DFT results

crystal, space group, system, experiment, method, remark, result
In4AuCu, I422, -, -, DFT (r2SCAN), without LO-TO splitting, highest zone-center phonon frequency 170 cm⁻¹
K2CrH5, P4/mmm, -, -, hybrid DFT (HSE06), not the ground state, calculated band gap 3.41 eV
chalcopyrite magnesium silicon arsenide, -, "under biaxial strain of -3% in the (110) plane, other dimensions fixed", unstrained MgSiAs2 (I-42d): band gap = 1.83 eV, GLLB-SC, -, calculated band gap 1.92 eV
B2AsN, P-4m2, -, -, hybrid DFT (HSE06), -, calculated band gap 0.65 eV
MnAu2Ga, Fm-3m, "ε_[110] = +1.2%, uniaxial", -, MACE-MPA-0 (machine-learned potential), -, lowest optical phonon at the zone centre (negative if imaginary) 72.59 cm⁻¹
Ba2AgP, R-3m, -, -, vdW-DF3-opt1, -, volume 37.0 Å³ per atom
Cd2AgInS4, Cm, lattice parameters set to Mg2AgInS4 values, -, DFT (LDA), doubtful: the gap is so narrow that the bands may be crossed or inverted, calculated band gap 0.13 eV
ordered CuBr0.5I0.5, P42cm, -, -, r2SCAN+D3(BJ), -, hole mass (harmonic mean over directions) 0.816 m_e